1. NaVO₂ (space group #12): PET-OMat-S (machine-learned potential) (remark: doubtful: the cell is unstable against strain in DFT) shear modulus (Hill average) 51.32 GPa, Young's modulus (Hill average) 133.4 GPa, Poisson's ratio (Hill average) 0.300, longitudinal speed of sound in a polycrystal 6.720 km/s, transverse speed of sound in a polycrystal 3.594 km/s, elastic Debye temperature 536.3 K
2. InAl₂P₃ (space group #156): PET-MAD-S 1.6 (machine-learned potential) shear modulus (Hill average) 39.50 GPa, Young's modulus (Hill average) 100.7 GPa, elastic constant C11 134.5 GPa, elastic constant C12 47.99 GPa, elastic constant C13 38.94 GPa, elastic constant C33 148.2 GPa
3. γ-GeTe: r2SCAN+rVV10 shear modulus (Hill average) 28.83 GPa, Young's modulus (Hill average) 62.58 GPa; vs measured: GeTe (R3m): shear modulus = 23.4 GPa (ultrasonic pulse-echo time of flight), Young's modulus = 50.9 GPa (resonant ultrasound spectroscopy at room temperature)
4. HfCu₃ (space group #194): PET-OMat-S (machine-learned potential) shear modulus (Hill average) 26.65 GPa, Young's modulus (Hill average) 74.81 GPa, elastic constant C11 157.1 GPa, elastic constant C12 122.8 GPa, elastic constant C13 101.9 GPa, elastic constant C33 198.0 GPa